Simulation summary

According to PET-OMat-S (machine-learned potential), In3Ga4N3As4 (R3m) has a ΔHf of 0.0 eV/atom.

According to PBEsol+DMFT, WRh₃ (No. 221) has a max. long-lived d moment (PM state) of 0.073 μ_B, a largest equal-time local magnetic moment of any d shell of 1.276 μ_B and an effective mass enhancement of 1.141.

According to v2-sregTM, TiNbMo₃Al₃ (No. 25) (sheared by +3% between the [100] and [001] axes) has a density of states within about 0.2 eV of the Fermi energy of 0.663 states/eV per atom.

According to r2SCAN meta-GGA, ordered Cd₀.₂₅Zn₀.₇₅Se (No. 121) has a volume of 24 Å³/atom.

According to r2SCAN meta-GGA, Ti6C3S2 (C2/m) (-2% biaxial strain in the (100) plane) has a calculated energy band gap of 0.0 eV.

According to GW (G₀W₀@r2SCAN), AgCNS (C2/c) (+3% uniaxial strain along [100], other dimensions held) has a calculated energy band gap of 3.9 eV. As measured, AgCNS (C2/c) has a band gap of 3.4 eV (powder, nanostructure, diffuse reflectance).

According to GGA-PBEsol, Ag₃Mn₃VS₈ (No. 166) (-0.75% equibiaxial strain in (0001)) has a volume of 17 Å³/atom.

According to GGA-PBEsol, AgCu2GaTe4 (I-42m) has a volume of 27 Å³/atom.

At the r2SCAN+D3(BJ) level, W2MoSe6 (P-6m2) (at 2 GPa) shows a volume of 20 Å³/atom.

At the PET-OMat-S (machine-learned potential) level, MgZn₃Se₂Te₂ (No. 156) shows a Hill shear modulus of 15.88 GPa, a Hill-averaged Young's modulus of 42.49 GPa, a C11 of 67.55 GPa, a C12 of 32.65 GPa, a C13 of 26.94 GPa and a C33 of 86.48 GPa.

At the HSE06 hybrid DFT level, HfTaV₂O₆ (No. 146) (P = 20 GPa) shows a calculated energy band gap of 0.0 eV.

According to HSE06 hybrid DFT, Ta6V2Pd (Immm) (+1.5% uniaxial strain along [010], other dimensions held) has a calculated energy band gap of 0.0 eV.